{"compound": "Cr1 P1 Se4", "system": "2D sheet, +3% biaxial strain in its plane", "method": "LDA", "maximum site-projected spin moment [μB]": 3.188}
{"compound": "W", "space_group": "Fm-3m", "method": "PW91", "average DOS within approximately ±0.2 eV of the Fermi level [states/eV per atom]": 1.299, "mean Fermi velocity ⟨vF⟩ [10⁵ m/s]": 4.723}
{"compound": "monoclinic Pb1 Se8 Ta2 Ti1", "space_group": "Cm, No. 8", "method": "HSE06", "remark": "doubtful: the step to a band edge, which was taken from another method's bands, may not hold here", "theoretical Eg (direct) [eV]": 0.809}
{"compound": "rhombohedral ordered Sn₀.₂₅Si₀.₂₅Ge₀.₅", "space_group": "R3m, No. 160", "system": "+1.6% biaxial strain in the (0001) plane", "method": "GFN1-xTB (tight binding)", "mean atomic volume [Å^3/atom]": 25.9}
{"compound": "CuAu-ordered Ga₀.₅Al₀.₅As", "method": "PET-MAD-S 1.6 (machine-learned potential)", "total energy with respect to the R3m-ordered phase [meV per atom]": 0.731}
{"compound": "Be2ZnH6", "space_group": "C222", "method": "r2SCAN", "hole conductivity effective mass (directional harmonic mean) [m₀]": 1.115}
{"compound": "rhombohedral Hf2 N5 Nb3", "space_group": "R3̄m, No. 166", "system": "at 10 GPa", "method": "r2SCAN", "ΔV/V [%]": -3.078}
{"compound": "otavite (CdCO3)", "space_group": "R-3c", "method": "PBE", "static dielectric constant ε0": 10.2}
{"compound": "orthorhombic ordered Cd₀.₅Zn₀.₅Te", "space_group": "Pmm2, No. 25", "system": "+0.5% biaxial strain in the (001) plane", "method": "PBE", "mean atomic volume [Å^3/atom]": 32.9}
{"compound": "monoclinic C7 Si5", "space_group": "Cm, No. 8", "method": "SevenNet-0 (machine-learned potential)", "Hill shear modulus [GPa]": 98.62, "VRH Young's modulus [GPa]": 249.1, "ν_VRH": 0.263, "longitudinal acoustic velocity (polycrystalline average) [km s⁻¹]": 9.766, "S-wave velocity of the polycrystalline material [km s⁻¹]": 5.541, "elastic-constant Debye temperature TD [K]": 860.9}
{"compound": "rhombohedral Au3 Co2", "space_group": "R3̄m, No. 166", "method": "MACE-MPA-0 (machine-learned potential)", "mean atomic volume [Å^3/atom]": 15.5}
{"compound": "monoclinic Ge4 Ni3 Pd1", "space_group": "Pm, No. 6", "method": "LDA", "mean atomic volume [Å^3/atom]": 13.5}
{"compound": "cubic Cd2 Ga1 Tb1", "space_group": "Fm3̄m, No. 225", "method": "PBEsol", "theoretical bandgap energy [eV]": 0.00}
{"compound": "fluorite-type BaCl₂", "method": "PBE+D3(BJ)", "S-wave velocity of the polycrystalline material [km s⁻¹]": 1.855, "elastic-constant Debye temperature TD [K]": 194.1}
{"compound": "hexagonal Al3 C5 Hf3", "space_group": "P6₃/mmc, No. 194", "method": "PBE", "density [g/cm3]": 8.521, "average nearest-neighbour interatomic distance [Å]": 2.134, "cell length a [Å]": 3.328, "c [Å]": 27.48, "mean distance between the hafnium site and the 6 closest atoms [Å]": 2.367}
{"compound": "trigonal ordered InSe₀.₅S₀.₅", "space_group": "P3m1, No. 156", "system": "P3m1 order with 33% unlike pairs", "method": "PBE+D3(BJ)", "ΔEf [eV/atom]": -0.53}
{"compound": "BiGaAl2Sb4", "space_group": "P-4m2", "method": "PET-OMat-S (machine-learned potential)", "lowest q = 0 optical phonon frequency ν_opt (minus sign if imaginary) [cm⁻¹]": 16.56}
{"compound": "monoclinic ordered In₀.₇₅Al₀.₂₅As", "space_group": "Cm, No. 8", "system": "-2% uniaxial strain along [100]", "method": "PBE", "maximum first-shell In–neighbour separation r_max [Å]": 2.696, "mean transverse strain ε_trans [%]": 0.467}
{"compound": "cubic Ag1 Cl6 Cs2 In1", "space_group": "Fm3̄m, No. 225", "system": "on the lattice of Cs2AgInBr6", "method": "PBEsol", "remark": "doubtful", "hole conductivity effective mass (directional harmonic mean) [m₀]": 0.762}
{"compound": "elpasolite Cs₂LiYCl₆", "space_group": "Fm3̄m, No. 225", "method": "GW (G₀W₀@PBE)", "theoretical Eg (direct) [eV]": 7.818, "measured": "band gap 7.5 eV (estimate from optical spectroscopy)"}
{"compound": "trigonal ordered Ta₀.₅Nb₀.₅P", "space_group": "P3m1, No. 156", "method": "PBEsol", "mean Fermi velocity ⟨vF⟩ [10⁵ m/s]": 2.214}
{"compound": "orthorhombic Ag1 Au1 Cu2", "space_group": "Pmm2, No. 25", "system": "+1% biaxial strain in the (001) plane", "method": "PBE", "remark": "doubtful", "average DOS within approximately ±0.2 eV of the Fermi level [states/eV per atom]": 0.303}
{"compound": "tetragonal perovskite SrHfO₃", "method": "PET-MAD-S 1.6+D3(BJ) (machine-learned potential)", "mean atomic volume [Å^3/atom]": 13.5}
{"compound": "MgHg2ZnSe4", "space_group": "C2", "method": "PBEsol", "remark": "doubtful: the gap is so narrow that the bands may be inverted", "electron effective mass m* [m₀]": 0.04}
{"compound": "rhombohedral C1 Sn1", "space_group": "R3̄m, No. 166", "method": "LDA", "B0 [GPa]": 111}
{"compound": "monoclinic As2 In6 P1 Sb3", "space_group": "Pm, No. 6", "method": "PBE", "remark": "doubtful: it includes the strain energy of another functional's geometry", "ΔEf [eV/atom]": -0.14}
{"compound": "zinc-blende ScN", "space_group": "F-43m", "method": "MACE-MPA-0 (machine-learned potential)", "B0 [GPa]": 142, "measured": "ScN (Fm-3m): bulk modulus 221 GPa (powder, synchrotron XRD in a diamond anvil cell to 53.9 GPa)"}
{"compound": "trigonal ordered In₀.₅Ga₀.₅S₀.₁₂₅Se₀.₈₇₅", "space_group": "P3m1, No. 156", "method": "r²SCAN+D3(BJ)", "theoretical Eg (direct) [eV]": 0.955}
{"compound": "ordered WSe₁.₅Te₀.₅", "system": "2D sheet", "method": "PBE", "cell length a [Å]": 3.375, "lattice parameter b [Å]": 5.834, "average nearest-neighbour interatomic distance [Å]": 2.577, "z_max − z_min of the atomic positions [Å]": 3.566, "d_min(Te–first shell) [Å]": 2.725, "maximum first-shell Te–neighbour separation r_max [Å]": 2.727}
{"compound": "NaCl-type HgTe", "method": "PBEsol", "average DOS within approximately ±0.2 eV of the Fermi level [states/eV per atom]": 0.568, "mean Fermi velocity ⟨vF⟩ [10⁵ m/s]": 8.652, "Hill shear modulus [GPa]": 19.60, "VRH Young's modulus [GPa]": 53.01, "C11 [GPa]": 99.18, "C12 [GPa]": 40.06, "measured": "HgTe (F-43m): shear modulus 14.6 GPa (290 K, Hill average from single-crystal stiffnesses), Young's modulus 39.4 GPa (290 K, Hill average from single-crystal stiffnesses)"}
{"compound": "cubic Au1 Li3", "space_group": "Fm3̄m, No. 225", "method": "PBEsol", "mean atomic volume [Å^3/atom]": 15.3, "measured": "volume 15.64 Å³/atom (diffraction)"}
{"compound": "hexagonal Ag1 Au2 Bi1", "space_group": "P6̄m2, No. 187", "system": "on the lattice of Au2AgSn", "method": "PBE", "average DOS within approximately ±0.2 eV of the Fermi level [states/eV per atom]": 0.395, "mean Fermi velocity ⟨vF⟩ [10⁵ m/s]": 8.852}